Simulation summary

K2NiF4-type Rb2MgF4 [I4/mmm] (+1% uniaxial strain along [100]) was studied in HSE06, where its calculated band-gap energy equals 8.43 eV.
Within PBEsol, Ca2SrAs2 [P-3m1, no. 164] is found to have a wavenumber of the lowest-lying optical phonon at the Brillouin zone centre (negative if imaginary) of 96.76 cm^-1, an average high-frequency dielectric constant of 7.498 and a n_avg (long-wavelength limit, mean over directions) of 2.738.
Within PBEsol, chalcopyrite ZnGeP2 [I-42d, no. 122] (-1.5% biaxial strain in the (001) plane) is found to have a mean atomic volume of 19.4 Å^3/atom. In the lab, unstrained ZnGeP2 (I-42d) shows a volume of 20.05 Å³/atom (diffraction).
CaZnSi [Cmcm] was studied in r2SCAN, where its calculated band-gap energy equals 0.00 eV.